crystal & symmetry & system & functional & remark & result & measured \\
\hline
BC2Ti3 & I4/mmm & P = 16 GPa & GGA-PBE & - & DOS near EF (about ±0.2 eV) 0.266 states/eV per atom & - \\
Br3Sb & C2/m & uniaxially strained by -1.6% along [100] & PBE+D3(BJ) & - & V/N 34 Å3/atom & unstrained Br3Sb (P212121): volume = 34.39 Å³/atom (diffraction) \\
BaHgSb2Sr & P3m1 & - & GGA-PBEsol & - & computed VBM–CBM gap 0.0 eV & - \\
ClFRb2 & P4/mmm & - & PBE+D3(BJ) & doubtful & mh* (harmonic average over directions) 4.545 m₀ & - \\